Computed values

PBEsol predicts that MnTe in P63/mmc (-1% biaxial strain in the (0001) plane) has a volume of 20.9 Å³/atom. As measured, unstrained MnTe (Fm-3m) has a volume of 26.73 Å³/atom (diffraction).
PET-OMAD-S (machine-learned potential) predicts that silicon (Si) has a volume of 20.1 Å³/atom. As measured, it has a volume of 20.02 Å³/atom (298 K, diffraction).
PBE predicts that Cd3SeTe2 in Imm2, no. 44 has a volume of 34.2 Å³/atom.
PBEsol gives WMo in P2/m (+1% biaxial strain in the (001) plane) a volume of 15.7 Å³/atom.
AM05 gives AlNbRu2 in Fm-3m, no. 225 a volume of 14.3 Å³/atom. When it is measured, the volume is 14.43 Å³/atom (diffraction).
TPSS gives Bi2ScAlO6 in P4/mmm (at 8 GPa) a volume of 11.5 Å³/atom.
PBEsol gives K2NbO6Ta in Pmm2, no. 25 a volume of 12.7 Å³/atom.
rigid-ion Morse (force field) predicts that BaO6SrZr2 in Fm-3m, no. 225 (under an applied pressure of 7.5 GPa) has a volume of 14.0 Å³/atom.
PBEsol gives Cu2Sc in I4/mmm, no. 139 a volume of 14.4 Å³/atom.
LDA gives Cs2F4Hg in I4/mmm, no. 139 ((001)-plane biaxial strain: -3%) a volume of 19.9 Å³/atom.
MACE-MPA-0 (machine-learned potential) gives BaFe2P2 in I4/mmm, no. 139 (under an applied pressure of 2.5 GPa) a volume of 17.8 Å³/atom. In the lab, BaFe2P2 (I4/mmm) at ambient pressure shows a volume of 18.35 Å³/atom (diffraction).
LDA gives Br4PdPt in Pc, no. 7 a volume of 23.8 Å³/atom.
PBEsol predicts that As6Ga2In5P in R3m, no. 160 ((0001)-plane biaxial strain: +1.5%) has a volume of 26.8 Å³/atom.
r2SCAN predicts that ordered Mg0.5Cd0.5S in R-3m, no. 166 (under an applied pressure of 4 GPa) has a volume of 18.2 Å³/atom.
PBE predicts that ordered Sn0.5Si0.5Se2 in Fmm2, no. 42 has a volume of 34.6 Å³/atom.
PBE gives 15R-silicon carbide a volume of 10.5 Å³/atom. Experimentally, SiC (P3m1) has a volume of 10.35 Å³/atom (diffraction).
PET-OMat-S (machine-learned potential) predicts that divanadium nitride (V2N) in P-3m1, no. 164 has a volume of 10.6 Å³/atom.
PET-OMat-S (machine-learned potential) predicts that AlGaO3 in Cm, no. 8 ((001)-plane biaxial strain: +1.5%) has a volume of 10.5 Å³/atom.
PBE gives Al2In3N6Sc in P31m, no. 157 a volume of 13.9 Å³/atom.
PET-OMat-S (machine-learned potential) predicts that MgZnO2 in P4/mmm has a volume of 9.9 Å³/atom.
PBE gives LaMn2Rh in Ama2, no. 40 a volume of 18.5 Å³/atom.
PBE+D3(BJ) gives GeOS in P4/nmm, no. 129 a volume of 13.5 Å³/atom.
PBE gives RhAl3Cu2 in P4mm (at 1.5 GPa) a volume of 14.2 Å³/atom.
PBE gives GeO4Ti in Cmmm, no. 65 a volume of 10.3 Å³/atom.